First-principles data

crystal, space group, case, theory, remark, result, measured
Ta3Ru5B2, P4/mbm, "Ti substituting for Ta (8-fold site), 1 in 12", SevenNet-0 (machine-learned potential), -, substitution energy -1.00 eV, -
orthorhombic ZrHf2SiO8, Pmmm, -, SevenNet-0 (machine-learned potential), -, highest zone-centre vibration of the computed cell 858.2 cm⁻¹, -
tetragonal Cs2Na2TeS, P4mm, "antimony replacing sulfur, 1/4 substitution", PBE+D3(BJ), doubtful: it includes the strain energy of another functional's geometry, substitution energy 2.88 eV, -
FeNiHfTiO6, R3, -, CHGNet 0.3.0 (machine-learned potential), -, volume 11.3 Å³ per atom, -
ScAlAs2, R-3m, -, PBE, -, density of states within about 0.4 eV of the Fermi level 0.226 states/eV per atom, -
TaNbBr5Cl3, P1, -, r2SCAN+SOC, doubtful, hole mass (harmonic mean over directions) 9.254 m_e, -
rutile GeO2(100), P42/mnm, 6.6 Å thin film, r²SCAN, -, surface energy 1.18 J/m², -
monoclinic ZrO2(010), P21/c, 5.2 Å thin film, HSE06@PBE, -, ionization potential 5.07 eV, -
tetragonal Pb2ZrTiO6, I4/m, -, PBEsol, doubtful: it includes the strain energy of another functional's geometry, energy of formation -2.43 eV per atom, -
trigonal SnPtS4, P-3m1, "antimony replacing sulfur (next to 3 Pt), 1/16 substitution", PBE+D3(BJ), -, calculated gap between filled and empty levels 0.000 eV, -
Mo2WS3Te3, -, 2D slab, PBE, doubtful: the cell and its end members may not have kept one structure, energy of mixing from MoSTe and WSTe as such sheets -3.009 meV/atom, -
HfNF, Pmn21, "(100) surface, 5.0 Å film", PBE, -, surface energy 1.79 J/m², -
Rh2O3(II)-type In2O3(100), -, 8.0 Å thin film, vdW-DF-C09, -, ionization potential 5.91 eV, In2O3 (Ia-3): ionisation energy = 8.15 eV
rhombohedral Nb2CAl, R-3m, -, r²SCAN, -, density of states within about 0.4 eV of the Fermi level 0.537 states/eV per atom, -
hexagonal Mg10CdPb, P-62m, -, PBEsol, -, density of states within about 0.4 eV of the Fermi level 0.392 states/eV per atom, -
monoclinic Y2GeSiO7, Cm, "neutral yttrium vacancy, 33 atoms per supercell, pure elements as reference", SevenNet-0 (machine-learned potential), -, defect formation energy 14.05 eV, -
Bi2TeSSe, -, sheet, HSE06, doubtful, ionization potential 6.42 eV, -
tetragonal Mo5As4, I4/m, -, PBEsol, -, density of states within about 0.2 eV of the Fermi level 0.468 states/eV per atom, -
SrHfTe6, Amm2, "sheet, 1 layer", PBE+D3(BJ), -, cleavage energy 0.53 J/m², -
tetragonal ZnCdO2(110), P4/mmm, 9.2 Å thin film, PBE, -, density of states within about 0.2 eV of the Fermi level 0.047 states/eV per atom, -
cubic Zn4SeS3, P-43m, -, revPBE, -, calculated band gap 1.86 eV, -
monoclinic InAlSe2, Cm, -, PBE+D3(BJ), -, volume 23.9 Å³ per atom, -
orthorhombic IrNiSi2(010), Pmc21, 11.9 Å thin film, PBE, -, mean distance to the nearest neighbour 2.328 Å; distance between the film's outermost nuclei 10.79 Å; shortest distance between two atoms 2.310 Å, -
rhombohedral MgCd3SSe3(11-20), R3m, 10.6 Å thin film, RPBE, -, ionization potential 5.77 eV, -
CdCr2Se4 spinel, -, -, PBEsol, -, shear modulus (Hill average) 25.77 GPa; Young's modulus (Hill average) 69.45 GPa; elastic constant C11 98.95 GPa; elastic constant C12 64.32 GPa; elastic constant C44 33.64 GPa; largest spin moment on one atom 2.796 μB, -
RhCo2Ni, Pmm2, -, PBEsol, -, net moment 1.23 μB per atom, -
LaCoO3, R-3c, "Ni substituting for Co, 1 in 8", PBEsol, doubtful, density of states within about 0.4 eV of the Fermi level 0.568 states/eV per atom; spin polarisation near the Fermi level -47.50 %, -
trigonal Pt3S2Se4, P3m1, "neutral sulfur vacancy (site 1 of 2), 36 atoms per supercell, pure elements as reference", rev-vdW-DF2, -, defect formation energy 1.87 eV, -
trigonal InGa5P6, P3m1, "aluminum replacing gallium (site 3 of 5), 1/15 substitution", r²SCAN, -, substitution energy -0.48 eV, -
ZrSi2-type HfGe2, -, -, PBEsol, -, lattice constant a 3.789 Å; lattice constant b 14.74 Å; lattice constant c 3.753 Å; density 10.26 g/cm³; mean distance to the nearest neighbour 2.671 Å; shortest distance between two atoms 2.607 Å, "a = 3.815, b = 15.004, c = 3.78 Å (diffraction, on the paper's own axes)"
tetragonal Hf2Si, I4/mcm, -, LDA, -, lattice constant a 6.452 Å; lattice constant c 5.117 Å; density 12.01 g/cm³; mean distance to the nearest neighbour 2.687 Å; shortest distance between two atoms 2.558 Å, "a = 6.48, c = 5.21 Å (tetragonal), density = 11.49 g/cm³ (Al2Cu type)"
monoclinic Hg2ZnTe2S, Cm, -, PET-MAD-S 1.6 (machine-learned potential), -, energy of formation -0.36 eV per atom, -